LuRu2Si2 (space group I4/mmm) by GGA-PBE -> lattice constant a 4.157 Å, lattice constant c 9.479 Å [measured: a = 4.136, c = 9.417 Å (diffraction)]
HfZrTiN3 (space group P3m1), phosphorus substituting for nitrogen (next to 3 Hf and 3 Zr), 16.7% P substitution by r²SCAN -> lattice constant a 3.224 Å, lattice constant c 8.014 Å, mean distance from the doped site to its 6 nearest neighbours 2.601 Å, change in volume per atom 8.576 %
TaNb3As2P2 (space group Pmm2) by r²SCAN -> lattice constant a 3.377 Å, lattice constant b 3.410 Å, lattice constant c 11.61 Å
FeNi2 (space group I4/mmm) by GGA-PBE -> lattice constant a 2.518 Å, lattice constant c 10.59 Å
BaN2 (space group C2/c) by r²SCAN -> lattice constant a 7.136 Å, lattice constant b 4.405 Å, lattice constant c 7.275 Å, density 4.968 g/cm³, mean distance to the nearest neighbour 1.698 Å, β of the conventional cell 104.8 ° [measured: a = 7.161, b = 4.378, c = 7.219 Å (298 K, powder X-ray diffraction, on the paper's own axes)]
magnesium niobate (space group P-421m) by GGA-PBEsol -> lattice constant a 4.716 Å, lattice constant c 9.299 Å
rocksalt indium nitride (space group Fm-3m) by GGA-PBE -> lattice constant a 4.708 Å, density 8.199 g/cm³, mean distance to the nearest neighbour 2.354 Å, mean distance from In to its 6 nearest neighbours 2.354 Å [measured: InN (P63mc): density 6.88 g/cm³]
PtSeTe (space group P3m1) by rev-vdW-DF2 -> lattice constant a 3.939 Å, lattice constant c 5.058 Å